We ran LDA on a neutral vacancy on the Sb sublattice (V_Sb) (site 1 of 3) in copper antimonide Cu11Sb3 (space group Pm, no. 6) (copper-rich, 28 atoms/cell) (remark: doubtful: it includes the strain energy of another functional's geometry) and found that its defect formation enthalpy ΔHf is 2.07 eV.

We ran HSE06 on Ag substituting for Pd (site 2 of 3) in Ba2Pd4As3Bi (space group C222) (1 in 12) and found that its energy of substitution is 0.74 eV.

We ran MACE-MPA-0 (machine-learned potential) on TaVN (space group Cm) and found that its Debye temperature ΘD from the average sound velocity is 407.6 K.

We ran optPBE-vdW on a neutral Ge vacancy (site 4 of 7) in Ge7Si (space group Pm) (32-atom cell, Si-rich) (remark: doubtful: it includes the strain energy of another functional's geometry) and found that its defect formation enthalpy ΔHf is 1.91 eV.

When Co2NiAg intermetallic (space group I4/mmm, no. 139) is calculated with HSE06, the density of electronic states g(E) within roughly 0.2 eV on either side of the Fermi level is 0.403 states/eV per atom, the spin polarization near EF is -49.94 % and the largest atomic spin magnetic moment is 2.132 μB.

When a (010) film of MoRuNi intermetallic (around 8 Å in thickness, indices relative to the ordered structure's axes, outermost Ni exchanged for Co) is calculated with LDA, the work function is 4.84 eV.

We ran LDA on Sn2ZrS4Se2 (space group C2/m, no. 12) and found that its computed smallest valence-to-conduction band gap at the same k-point is 0.789 eV.

We ran r2SCAN on a Ni-on-Co substitution (Ni_Co) in RuCo2CuAl4 intermetallic (space group C2/m, no. 12) (1/8 substitution) and found that its energy of substitution is -0.19 eV.

When Co5Ni4CuAg2 intermetallic (space group Cm, no. 8) is calculated with MACE-MPA-0 (machine-learned potential) (remark: doubtful: the cells may differ in a second way, such as a distortion that only some of them made, so their differences needn't come from the stated change), the energy of mixing ΔE_mix (reference states: Co5Ni4Cu3 and Co5Ni4Ag3, both in space group Cm) is 31.93 meV atom⁻¹.

We ran r2SCAN on the titanium cobalt germanide TiCoGe (space group Pnma, no. 62) and found that its formation energy is -0.58 eV/atom.

We ran HSE06 on Ti2Ag3 intermetallic (space group P4/nmm, no. 129) and found that its net magnetic moment μ is 0.17 μ_B/atom.

When a neutral Fe-on-Co antisite (14-fold site) in FeCo5Ge3 (space group P63/mcm) (36-atom cell, from the pure elements) is calculated with r2SCAN (remark: doubtful: the cells may differ in a second way, such as a distortion that only some of them made, so their differences needn't come from the stated change), the defect formation enthalpy ΔHf is -1.73 eV.

We ran HSE06 on a Ba-on-Fr substitution (Ba_Fr) in Fr2HCl (space group R-3m, no. 166) (1/14 substitution) and found that its computed largest eigenvalue gap in the neighborhood of the Fermi level is 3.156 eV and its largest atomic spin magnetic moment is 0.014 μB.

We ran r2SCAN on a (10-10)-oriented surface of vanadium gallium oxide VGaO3 (space group P63/mmc, no. 194) (thickness t = 5.5 Å) and found that its density of electronic states g(E) within roughly 0.2 eV on either side of the Fermi level is 0.228 states/eV per atom, its spin polarization near EF is 100 % and its largest atomic spin magnetic moment is 1.623 μB.

When a sheet of GaTaOCl4 (space group C2, no. 5) (2 layers thick) is calculated with r²SCAN+rVV10, the cleavage energy Ecl is 0.24 J/m2.

We ran PET-MAD-S 1.6 (machine-learned potential) on La3PAs2 (space group Immm) and found that its formation energy is -1.83 eV/atom.

When a Mn-on-Ag substitution (Mn_Ag) in AlAgSiSe4 (space group I-4, no. 82) (1/5 substitution) is calculated with PBEsol, the total magnetic moment per cell is 4 μB and the largest atomic spin magnetic moment is 3.647 μB.

We ran r2SCAN on a neutral vacancy on the Pd sublattice (V_Pd) in Pt6PdSn intermetallic (space group P4/mmm, no. 123) (32 atoms/cell) and found that its avg. 1NN radial relaxation around the defect (+ outward, − inward) is -0.062 angstrom and its maximum host-atom displacement Δr_max is 0.082 angstrom.

We ran r2SCAN on a Ca-on-Cd substitution (Ca_Cd) in CdGeP2 chalcopyrite (1/8 substitution) and found that its computed largest eigenvalue gap in the neighborhood of the Fermi level is 1.259 eV and its computed energy separation between the highest filled and lowest empty states is 1.259 eV. In the lab, undoped CdGeP2 (chalcopyrite, I-42d) shows a band gap of 1.8 eV (298 K).

When C substituting for B in Sc3TlB (space group R-3m) (1 in 7) is calculated with r²SCAN+D3(BJ), the density of electronic states g(E) within roughly 0.4 eV on either side of the Fermi level is 0.768 states/eV per atom.

When Co3Al intermetallic (space group Fm-3m, no. 225) is calculated with WC, the density of electronic states g(E) within roughly 0.2 eV on either side of the Fermi level is 1.163 states/eV per atom, the mean Fermi speed is 2.230 10⁵ m/s, the spin polarization near EF is -63.47 % and the largest atomic spin magnetic moment is 1.689 μB.

When a P-on-Sb substitution (P_Sb) in francium manganese antimonide FrMnSb (space group P4/nmm, no. 129) (1/8 substitution) is calculated with r²SCAN+rVV10, the energy of substitution is -0.26 eV.

We ran AM05 on a (001)-oriented surface of barium copper selenide BaCu2Se2 (space group Pnma, no. 62) (thickness t = 21.3 Å) and found that its computed smallest valence-to-conduction band gap at the same k-point is 0.920 eV. Experiment gives BaCu2Se2 (Pnma) an optical gap of 1.8 eV (roughly, at room temperature, by optical transmission and diffuse reflectance, on a polycrystal).

We ran r2SCAN on a (100)-oriented surface of IrPt intermetallic (space group P4/nmm, no. 129) (thickness t = 9.6 Å) and found that its density of electronic states g(E) within roughly 0.2 eV on either side of the Fermi level is 1.350 states/eV per atom.

When the (100) surface of YTi2Rh2 (space group I4/mmm) (8.4 Å film) is calculated with r2SCAN, the average distance from each atom to its closest neighbor is 2.520 angstrom, the slab thickness d between the centres of the outermost atoms is 6.334 angstrom and the minimum atomic pair distance r_min is 2.343 angstrom.

We ran r2SCAN on Co2Cu5Al (space group Pmm2) and found that its formation energy is 0.00 eV/atom.

We ran LDA on Y8SiSe3S4 (space group R-3m, no. 166) and found that its density of electronic states g(E) within roughly 0.4 eV on either side of the Fermi level is 0.371 states/eV per atom.

When a (001)-oriented surface of iridium platinum germanide Ir2PtGe4 (space group C2/m, no. 12) (thickness t = 5.6 Å) is calculated with PET-OMat-S (machine-learned potential), the surface energy γ is 0.96 J/m2.

We ran MEAM (force field) on MnFe3Co2 intermetallic (space group Cmmm, no. 65) and found that its volume is 11.6 Å³ per atom.

We ran MACE-MPA-0 (machine-learned potential) on a (100)-oriented surface of zirconium cobalt germanide ZrCoGe (space group P4/nmm, no. 129) (thickness t = 9.5 Å) and found that its surface energy γ is 2.07 J/m2.

We ran GW (G0W0@r²SCAN) on the beryllium tin antimonide BeSnSb2 (space group I-42d, no. 122) and found that its computed smallest valence-to-conduction band gap at the same k-point is 0.779 eV.

When Pt2CuAgBi4 (space group P2/m) is calculated with optB88-vdW (remark: doubtful: it includes the strain energy of another functional's geometry), the energy of mixing ΔE_mix (reference states: PtAgBi2 and PtCuBi2, both in space group P-3m1) is 13.15 meV atom⁻¹.